Computed values

Q: What does PBE give for Ni₂CoSi₆ (I4/mmm)?
A: The unit-cell parameter a is 3.824 angstrom, the c lattice constant is 16.14 angstrom, the mass per unit volume is 4.853 g/cm3, the mean NN distance is 2.324 angstrom, the shortest Ni–neighbor distance in the first coordination shell is 2.329 angstrom and the longest Ni bond length in the first coordination shell is 2.364 angstrom.

Q: What does PBE give for AlCuNi (Cm)?
A: The unit-cell parameter a is 10.72 angstrom, the length of lattice vector b is 2.730 angstrom, the c lattice constant is 5.202 angstrom, the mass per unit volume is 6.684 g/cm3, the mean NN distance is 2.483 angstrom and the interaxial angle β in the conventional cell is 103.3 degrees.

Q: What does r2SCAN give for ordered InGa₀.₅Al₀.₅S₃ (P6̄m2) (at 0.5 GPa)?
A: The unit-cell parameter a is 3.946 angstrom, the c lattice constant is 15.41 angstrom, the mass per unit volume is 4.144 g/cm3, the mean NN distance is 2.437 angstrom, the shortest Al–neighbor distance in the first coordination shell is 2.278 angstrom and the longest Al bond length in the first coordination shell is 2.455 angstrom.

Task: estimate the PBE result for α-cristobalite SiO2 (P41212) (+1% uniaxial strain along [110]).
Answer: unit-cell parameter a 5.116 angstrom, c lattice constant 7.122 angstrom, mass per unit volume 2.141 g/cm3, mean NN distance 1.625 angstrom, shortest O–neighbor distance in the first coordination shell 1.625 angstrom and longest O bond length in the first coordination shell 1.625 angstrom
In the lab, unstrained SiO2 (cristobalite, P41212) shows a density of 2.26 g/cm³ (X-ray density, phase in fly ash sintered at 1200 C, X-ray diffraction). In the lab, unstrained SiO2 (α cristobalite, P41212) shows a = 4.97, c = 6.92 Å.

Q: What does PBEsol give for layered perovskite TiLaKO₄ (-2% biaxial strain in the (001) plane)?
A: The unit-cell parameter a is 3.742 angstrom, the c lattice constant is 13.75 angstrom, the mass per unit volume is 5.000 g/cm3, the mean NN distance is 2.104 angstrom, the shortest K–neighbor distance in the first coordination shell is 2.664 angstrom and the longest K bond length in the first coordination shell is 2.785 angstrom.
Experimentally, unstrained TiLaKO4 (P4/nmm) has a = 3.842, c = 13.47 Å (298 K, X-ray powder diffraction).

Q: What does PBEsol give for MoZr₂N₃ (P3̄m1) (-2% biaxial strain in the (0001) plane)?
A: The unit-cell parameter a is 3.117 angstrom, the c lattice constant is 7.787 angstrom, the mass per unit volume is 8.120 g/cm3, the mean NN distance is 2.207 angstrom, the shortest Mo–neighbor distance in the first coordination shell is 2.176 angstrom and the longest Mo bond length in the first coordination shell is 2.176 angstrom.

Q: What does r2SCAN give for a 2D slab of ZrHf₂S₂Se₄ (+2.25% uniaxial strain in its plane, at right angles to a shortest lattice vector)?
A: The unit-cell parameter a is 6.455 angstrom, the length of lattice vector b is 11.49 angstrom, the mean NN distance is 2.607 angstrom, the vertical height h between the lowest and highest atoms is 3.124 angstrom, the shortest S–neighbor distance in the first coordination shell is 2.541 angstrom and the longest S bond length in the first coordination shell is 2.584 angstrom.

Task: estimate the r2SCAN result for rock salt germanium(II) selenide (at 0.5 GPa).
Answer: unit-cell parameter a 5.605 angstrom, mass per unit volume 5.720 g/cm3, mean NN distance 2.802 angstrom, shortest Se–neighbor distance in the first coordination shell 2.802 angstrom, longest Se bond length in the first coordination shell 2.802 angstrom and volume change -0.773 %
In the lab, GeSe (high-temperature cubic B1, Fm-3m) at ambient pressure shows a = 5.73 Å. In the lab, GeSe (orthorhombic, Pnma) at ambient pressure shows a density of 5.52 g/cm³.

Task: estimate the PBE+D3(BJ) result for ZnSiN2 (P-6m2) (at 6 GPa).
Answer: unit-cell parameter a 3.116 angstrom, c lattice constant 5.222 angstrom, mass per unit volume 4.595 g/cm3, mean NN distance 1.799 angstrom, shortest Zn–neighbor distance in the first coordination shell 1.799 angstrom and longest Zn bond length in the first coordination shell 1.799 angstrom

Q: What does rev-vdW-DF2 give for Hf2Zr3S7Se3 (P3m1) (+3% biaxial strain in the (0001) plane)?
A: The unit-cell parameter a is 3.783 angstrom, the c lattice constant is 29.17 angstrom, the mass per unit volume is 5.016 g/cm3, the mean NN distance is 2.606 angstrom, the shortest Se–neighbor distance in the first coordination shell is 2.699 angstrom and the longest Se bond length in the first coordination shell is 2.717 angstrom.

Task: estimate the PBE result for Ni₄Co₅DyGe₄ (I4/mcm).
Answer: unit-cell parameter a 7.857 angstrom and c lattice constant 11.79 angstrom

Task: estimate the PBEsol result for LiSbS₂ (Pmmm).
Answer: unit-cell parameter a 3.489 angstrom, length of lattice vector b 3.603 angstrom, c lattice constant 6.992 angstrom, mass per unit volume 3.643 g/cm3, mean NN distance 2.447 angstrom and shortest Li–neighbor distance in the first coordination shell 2.404 angstrom